Computed values

compound, space group, system, functional, volume [Å³/atom], experiment
monoclinic lithium metaborate, -, under biaxial strain of -1.5% in the (001) plane, GGA-PBEsol, 9.3, unstrained LiBO2 (P21/c): volume 9.26 Å³/atom (diffraction)
In2PAs, P-4m2, +0.75% uniaxial strain along [001], DFT-LDA, 26.5, -
mercury chromium sulfide, Fd-3m, -2% uniaxial strain parallel to [110], PET-OMat-S (machine-learned potential), 19.6, -
BiK2O6Ta, Fm-3m, -, PBE+U, 14.3, -